Formula; Space group; System; Method; Remark; Result; experiment
Ac2Br5Cl; Amm2; temperature: 300; r2SCAN+rVV10; -; "share of the heat-carrying phonons' scattering that is by four-phonon collisions at 300 K by the Boltzmann equation in r2SCAN 11 %; free path beyond which half of the heat is carried at 300 K by the Boltzmann equation in r2SCAN 12.9 nm"; -
ScPdAs; F-43m; -; r2SCAN+rVV10; -; magnetic moment 0.0 μB/atom; -
Ta4NiGa; P4/mcc; -; r2SCAN; -; volume 16 Å³/atom; -
YNiAl2; Cmcm; -; PBEsol; -; resistivity at 300 K 22 μΩ cm; -
rock-salt EuS; Fm-3m; -; r2SCAN; -; volume 25 Å³/atom; volume 26.58 Å³/atom (diffraction)
Cd6Se5Br2; I-4m2; -; r2SCAN+D4; -; electron effective mass 0.16 m_e; -
YCu2O4; I4_1/a; -; r2SCAN+rVV10; -; formation energy -2.0 eV/atom; -
NaCl-type lanthanum monotelluride; -; -; r2SCAN; -; resistivity at 300 K of a square wire 8 nm wide in r2SCAN 42.6 μΩ cm; -
americium(III) chloride (AmCl3); P6_3/m; -; time-dependent LDA; -; main peak of electron energy loss by TDDFT 28.3 eV; -
TiGeTe; P4/nmm; -; r2SCAN+rVV10; -; volume 21 Å³/atom; -
YbB2S4; I422; -; r2SCAN+rVV10; -; volume 17 Å³/atom; -
HoCO2N; Cc; -; r2SCAN; 4f levels left out; calculated band gap 4.3 eV; -